First-principles data

RbSbF4 (C2)
functional: DFT-HSE06
calculated band-gap energy: 5.71 eV

15R-SiC (R3m)
functional: GFN1-xTB (tight binding)
directionally averaged hole effective mass (harmonic mean): 1.035 mₑ
lab value: SiC (4H, P63mc): hole mass 1 m_e (density-of-states)

Sn4Au2Pd (R-3m)
functional: DFT-PBEsol
lowest zone-centre optic mode frequency (negative when imaginary): 27.78 1/cm

CuPdCo4 (P-6)
functional: TM
DOS near EF (about ±0.2 eV): 0.840 states/eV per atom
DOS spin polarization near EF: -66.65 %
maximum site-projected spin moment: 1.821 μB

Mn3B4 (Immm), biaxially strained by +1% in the (010) plane
functional: DFT-PBEsol
net spin moment: 0.69 μB per atom

ZrTi3Se8 (R-3m)
functional: N12
calculated band-gap energy: 0.00 eV

PdAu (Fd-3m)
functional: vdW-DF-C09
remark: doubtful: it includes the strain energy of another functional's geometry
formation energy per atom: -0.04 eV atom⁻¹

Rb2TeAt6 (I4/m)
functional: PET-MAD-S 1.6 (machine-learned potential)
remark: without LO-TO splitting
highest Γ-point phonon frequency: 133 1/cm

C4H8N10S8 (P-1)
functional: rVV10
remark: without LO-TO splitting
highest Γ-point phonon frequency: 3235 1/cm

CsCl-type FeRh, with the lattice vectors of RhGa
functional: DFT-r2SCAN
net spin moment: 2.20 μB per atom
lab value: unstrained FeRh (CsCl-type, Pm-3m): saturation moment per atom 1.85 μB (polycrystal, 52.0 at.% Rh; high-temperature ferromagnetic phase, extrapolated to 0 K, magnetization)

In2Al3Y3N8 (P2/m), with the lattice vectors of Y3Sc3In2N8
functional: DFT-r2SCAN
calculated Eg^dir: 2.012 eV

CrMn3Te8 (R-3m)
functional: optB88-vdW
net spin moment: 0.95 μB per atom

Ge3Si4C3 (R3m), +4.5% strain applied along the [11-20] axis
functional: GFN1-xTB (tight binding)
DOS near EF (about ±0.2 eV): 0.079 states/eV per atom

AgNCO (Cm)
functional: revTPSS
directionally averaged hole effective mass (harmonic mean): 1.583 mₑ

PbS2 (P42/nmc)
functional: rVV10
calculated band-gap energy: 0.00 eV

Ni2ZrSi2 (I4/mmm), biaxially strained by +2% in the (001) plane
functional: DFT-r2SCAN
strain perpendicular to the (001) plane: -1.982 %

C10H12Br2CuN4O2 (P-1), 4 GPa
functional: BEEF-vdW
net spin moment: 0.03 μB per atom

MgSc3Pt2 (P4/mmm)
functional: DFT-r2SCAN
calculated band-gap energy: 0.00 eV

TlF, sheet
functional: HSEsol
calculated band-gap energy: 4.49 eV

AlFe2Ge (Fmm2), ferromagnetic (010) planes stacked antiferromagnetically
functional: DFT-PBEsol
DOS near EF (about ±0.4 eV): 0.903 states/eV per atom
maximum site-projected spin moment: 0.001 μB
E − EFM (reference started ferromagnetic): 0.17 meV per Fe atom

Cd5S4Se (I4/m)
functional: DFT-PBEsol
formation energy per atom: -0.52 eV atom⁻¹

NiLaO3 (R-3c)
functional: r²SCAN+SOC
mean atomic volume: 11.1 Å³ per atom
lab value: volume 11.25 Å³/atom (diffraction)

tellurite (tellurium(IV) oxide)
functional: HSE06+D3
first-shell Te bond distance (max.): 2.124 Å

SnAlFe (I4mm)
functional: DFT-HSE06
net spin moment: 0.41 μB per atom

WNiSe4 (P2/c), +1.5% strain applied along the [100] axis
functional: DFT-r2SCAN
mean atomic volume: 19.3 Å³ per atom

Ru2Ba2AsPF2 (Imma)
functional: DFT-r2SCAN
mean atomic volume: 20.0 Å³ per atom

Ti4MoN5 (I4/mmm)
functional: LDA+SOC
DOS near EF (about ±0.2 eV): 0.444 states/eV per atom

Co2CrGe (P4/mmm)
functional: DFT-PBEsol
mean atomic volume: 11.4 Å³ per atom

B6P3NSb2 (P3m1)
functional: MACE-MPA-0 (machine-learned potential)
formation energy per atom: 0.16 eV atom⁻¹

Zn2CoGe (P63/mmc)
functional: MACE-MPA-0 (machine-learned potential)
G_VRH: 59.82 GPa
modulus of elasticity (Hill average): 156.9 GPa
elastic modulus C11: 233.4 GPa
elastic modulus C12: 124.6 GPa
elastic modulus C13: 79.07 GPa
elastic modulus C33: 222.0 GPa

Sc3LaAs4Se4 (Pm)
functional: MACE-MPA-0 (machine-learned potential)
mean atomic volume: 21.6 Å³ per atom

BeCdHgS3 (Cm)
functional: PET-MAD-S 1.6 (machine-learned potential)
remark: without LO-TO splitting
highest Γ-point phonon frequency: 550 1/cm